Calculations on orthorhombic InI (Cmcm, No. 63) with PBEsol yield a volume per atom of 34.4 Å^3/atom. When it is measured, the volume is 37.20 Å³/atom (diffraction). Calculations on monoclinic ordered In$_{0.5}$Al$_{0.5}$P (Cm, No. 8) with r2SCAN yield a volume per atom of 23.0 Å^3/atom. Calculations on HfTiV2O8 (C222) with PBEsol yield a volume per atom of 11.6 Å^3/atom. Calculations on cubic AuAgIn (F$\bar{4}$3m, No. 216) with PET-OMat-S (machine-learned potential) yield a volume per atom of 23.1 Å^3/atom. With PBEsol, we obtain for cubic ordered Ca$_3$Si$_{0.5}$Ge$_{0.5}$N (Fm$\bar{3}$m, No. 225) a volume per atom of 21.4 Å^3/atom. With PBEsol, we obtain for cubic TiFe$_3$N (Pm$\bar{3}$m, No. 221) a volume per atom of 10.2 Å^3/atom. Calculations on zinc-blende CdSe (F-43m) with PBE+D3 yield a volume per atom of 28.8 Å^3/atom. In experiments on CdSe (P63mc), the volume is 28.05 Å³/atom (diffraction). With rev-vdW-DF2, we obtain for tetragonal CuSnO$_2$ (P4mm, No. 99) a volume per atom of 15.5 Å^3/atom. With r²SCAN+D3(BJ)-ATM, we obtain for rock-salt ZrC (Fm-3m) a volume per atom of 13.0 Å^3/atom. In experiments on ZrC (Fm-3m), the volume is 12.98 Å³/atom (298 K, diffraction). With r²SCAN+D3(BJ), we obtain for cubic ordered AgBr$_{0.25}$Cl$_{0.75}$ (P$\bar{4}$3m, No. 215) a volume per atom of 27.1 Å^3/atom. With MACE-MPA-0 (machine-learned potential), we obtain for popovite (Cu$_5$As$_2$O$_{10}$) a volume per atom of 12.3 Å^3/atom. With PET-OMat-S (machine-learned potential), we obtain for Ga5AlP6 (Pm) a volume per atom of 20.9 Å^3/atom. With PBE, we obtain for MnP-type PdSi (Pnma, No. 62) a volume per atom of 15.1 Å^3/atom. Experimentally, PdSi (Pnma) has a volume of 14.51 Å³/atom (diffraction). With rVV10, we obtain for Al3BN4 (P-6m2) a volume per atom of 12.5 Å^3/atom. Calculations on Cd2In3AlO8 (R-3m) with PBEsol yield a volume per atom of 13.0 Å^3/atom. Calculations on orthorhombic Cs$_2$PO$_3$F (Pnma, No. 62) with r2SCAN yield a volume per atom of 20.9 Å^3/atom. In experiments on Cs2PO3F (Pnma), the volume is 20.65 Å³/atom (100 K, diffraction).